LiSe2NbO7 (space group No. 63) / HSE06 / calculated lowest direct band-gap energy E_dir 3.539 eV
ordered InSe0.75S0.25 (space group No. 156), +1% uniaxial strain along [1-100], other dimensions held / HSE06@PBE / calculated lowest direct band-gap energy E_dir 0.939 eV
ScGa3Al2N6 (space group Cm), +1.5% uniaxial strain along [100], other dimensions held / PBE / calculated lowest direct band-gap energy E_dir 2.525 eV
ordered Cd0.5Hg0.5S (space group No. 115), +1% uniaxial strain along [110] / TPSS / calculated lowest direct band-gap energy E_dir 0.441 eV
rock salt rubidium chloride / AM05 / calculated lowest direct band-gap energy E_dir 4.911 eV [measured: band gap = 8.5 eV (rock salt, mostly low-temperature values)]
YScSi2O7 (space group No. 5) / GW (G0W0 from PBEsol) / calculated lowest direct band-gap energy E_dir 7.461 eV
In2GaAlN4 (space group Pm), +2% uniaxial strain along [010] / GW (G0W0 from PBE) / calculated lowest direct band-gap energy E_dir 1.307 eV
Pb2ZrHfO6 (space group P4/mmm), on the lattice of Pb2ZrTiO6 / PBE / calculated lowest direct band-gap energy E_dir 2.324 eV
zinc-blende BP (space group F-43m) / GW (G0W0 from PBE) / calculated lowest direct band-gap energy E_dir 4.324 eV [measured: BP (F-43m): smallest direct gap = 4.25 eV (film, photo- and electroreflectance)]
ordered PbS0.75Se0.25 (space group No. 166), -3% biaxial strain in the (0001) plane / HSE06 (remark: doubtful: the gap is so narrow that the bands may be crossed or inverted) / calculated lowest direct band-gap energy E_dir 0.489 eV
GeSc2Se2Te2 (space group No. 119), +1.6% biaxial strain in the (001) plane / HSEsol / calculated lowest direct band-gap energy E_dir 1.050 eV
ordered InP0.5As0.5 (space group No. 115), +0.8% biaxial strain in the (110) plane / PBE (remark: doubtful: the gap is so narrow that the bands may be crossed or inverted) / calculated lowest direct band-gap energy E_dir 0.087 eV
ordered Hf0.5Zr0.5O2 (space group No. 115), +1% biaxial strain in the (110) plane / PBEsol / calculated lowest direct band-gap energy E_dir 4.230 eV
calcium chromate (space group No. 141) / PBEsol / calculated lowest direct band-gap energy E_dir 2.227 eV
wurtzite ZnSe (space group P63mc) / PW91 / calculated lowest direct band-gap energy E_dir 1.368 eV [measured: band gap = 2.8 eV (wurtzite)]
Bi3AlO6 (space group Cm) / HSE06@PBE / calculated lowest direct band-gap energy E_dir 2.775 eV